{"compound": "SrRh2O6", "space_group": "P-31m, trigonal", "method": "GGA-PBEsol", "length of lattice vector a [angstrom]": 5.198, "cell length c [angstrom]": 5.154, "calculated density [g/cc]": 5.362, "mean nearest-neighbor separation [angstrom]": 1.996}
{"compound": "PrNi3Ge2", "space_group": "P6/mmm", "method": "GGA-PBE", "length of lattice vector a [angstrom]": 5.440, "cell length c [angstrom]": 3.697}
{"compound": "CoPd3Pt3", "space_group": "R3m, rhombohedral", "system": "no spin", "method": "GGA-PBEsol", "length of lattice vector a [angstrom]": 2.728, "cell length c [angstrom]": 46.11, "calculated density [g/cc]": 16.15, "mean nearest-neighbor separation [angstrom]": 2.651}
{"compound": "Ce2CoNiN", "space_group": "P4/mmm, tetragonal", "method": "GGA-PBEsol", "length of lattice vector a [angstrom]": 4.839, "cell length c [angstrom]": 3.567, "calculated density [g/cc]": 8.188, "mean nearest-neighbor separation [angstrom]": 2.282}
{"compound": "InGa6As5Bi2", "space_group": "Imm2, orthorhombic", "system": "+0.75% biaxial strain in the (001) plane", "method": "r²SCAN", "length of lattice vector a [angstrom]": 4.191, "cell length b [angstrom]": 4.222, "cell length c [angstrom]": 41.45, "calculated density [g/cc]": 6.003, "mean nearest-neighbor separation [angstrom]": 2.548, "shortest As nearest-neighbour distance [angstrom]": 2.497}
{"compound": "TaNiGa", "space_group": "Cmcm, orthorhombic", "system": "-1% biaxial strain in the (010) plane", "method": "r²SCAN", "length of lattice vector a [angstrom]": 3.927, "cell length b [angstrom]": 11.07, "cell length c [angstrom]": 3.881, "calculated density [g/cc]": 12.18, "mean nearest-neighbor separation [angstrom]": 2.513, "shortest Ta nearest-neighbour distance [angstrom]": 2.573}
{"compound": "LaNiAl", "space_group": "P-62m, hexagonal", "method": "r²SCAN", "length of lattice vector a [angstrom]": 7.118, "cell length c [angstrom]": 4.108, "calculated density [g/cc]": 6.207, "mean nearest-neighbor separation [angstrom]": 2.771, "shortest La nearest-neighbour distance [angstrom]": 2.957, "first-shell La bond distance (max.) [angstrom]": 3.684}
{"compound": "S", "space_group": "C2/c, monoclinic", "system": "at 3 GPa", "method": "HSE06+D3", "length of lattice vector a [angstrom]": 5.158, "cell length b [angstrom]": 7.310, "cell length c [angstrom]": 4.976, "calculated density [g/cc]": 2.463, "mean nearest-neighbor separation [angstrom]": 1.969, "shortest S nearest-neighbour distance [angstrom]": 1.969, "observed": "S (C2/c): a = 12.533, b = 10.275 Å (single crystal, 163 K, single-crystal X-ray diffraction, on the paper's own axes); S (S10, C2/c) at ambient pressure: density 2.103 g/cm³ (163 K)"}
{"compound": "C3BrN", "space_group": "P2_1/m, monoclinic", "method": "HSE06+D3", "length of lattice vector a [angstrom]": 5.214, "cell length b [angstrom]": 6.444, "cell length c [angstrom]": 6.101, "calculated density [g/cc]": 2.112, "mean nearest-neighbor separation [angstrom]": 1.300, "lattice angle β of the conventional cell [°]": 94.53}
{"compound": "CdVF6", "space_group": "Fm-3m", "system": "no spin", "method": "GGA-PBEsol", "length of lattice vector a [angstrom]": 8.097, "calculated density [g/cc]": 3.471, "mean nearest-neighbor separation [angstrom]": 1.886}
{"compound": "Ag3AsSe3", "space_group": "R3c, rhombohedral", "method": "r²SCAN", "length of lattice vector a [angstrom]": 11.38, "cell length c [angstrom]": 8.962, "calculated density [g/cc]": 6.304, "mean nearest-neighbor separation [angstrom]": 2.486, "observed": "a = 11.299, c = 8.759 Å (diffraction)"}
{"compound": "Co3CuInBi", "space_group": "P3m1, trigonal", "method": "GGA-PBEsol", "length of lattice vector a [angstrom]": 4.281, "cell length c [angstrom]": 5.283, "calculated density [g/cc]": 11.17, "mean nearest-neighbor separation [angstrom]": 2.552}